crystal & space group & system & observed & method & volume [Å³/atom] \\
\hline
VNb2TaO8 & P2/m, No. 10 & - & - & PBEsol & 11 \\
ZrTaNb4N6 & P3m1, No. 156 & (0001) biaxial strain, ε = -1.5% & - & PET-MAD-S 1.6 (machine-learned potential) & 11 \\
ordered In0.5Al0.5P & P-4m2, No. 115 & (001) biaxial strain, ε = +1.6% & - & PET-MAD-S 1.6 (machine-learned potential) & 23 \\
In2GaAs3 & I-4m2, No. 119 & (001) biaxial strain, ε = +2.4% & - & PBE+D3(BJ) & 27 \\
ordered In0.75Ga0.25Te & I422, No. 97 & -2.4% [001] uniaxial strain & - & PBE & 32 \\
rock-salt KF & - & - & volume = 19.11 Å³/atom (diffraction) & MACE-MPA-0 (machine-learned potential) & 20 \\
ordered Ge0.25Si0.75 & Pmn21, No. 31 & - & - & SevenNet-l3i5 (machine-learned potential) & 21 \\
Ge2Si & P3m1 & +1% uniaxial strain along [11-20] & - & PET-OMAD-S (machine-learned potential) & 22 \\
MnPd3B2C2 & P-6m2 & - & - & SevenNet-l3i5 (machine-learned potential) & 11 \\
TiZr2O6 & Immm & at 2.5 GPa & - & rigid-ion Morse (force field) & 11 \\
ordered TiGe0.5Si1.5 & C2, No. 5 & - & - & PBEsol & 14 \\
ZrTi3O8 & Cm & at 5 GPa & - & CHGNet 0.3.0 (machine-learned potential) & 13 \\
Pb2ZrTiO6 & P21/c, No. 14 & - & - & PBEsol & 13 \\
CsO3Cl & R3m, No. 160 & - & volume = 19.67 Å³/atom (298 K, diffraction) & PBEsol & 20 \\
Ta5N6 & P63/mcm, No. 193 & (0001) biaxial strain, ε = +2% & unstrained Ta5N6 (P63/mcm): volume = 10.92 Å³/atom (diffraction) & PBEsol & 11 \\
Sr2CoVO6 & P4/mmm, No. 123 & at 16 GPa & - & MACE-MPA-0 (machine-learned potential) & 11 \\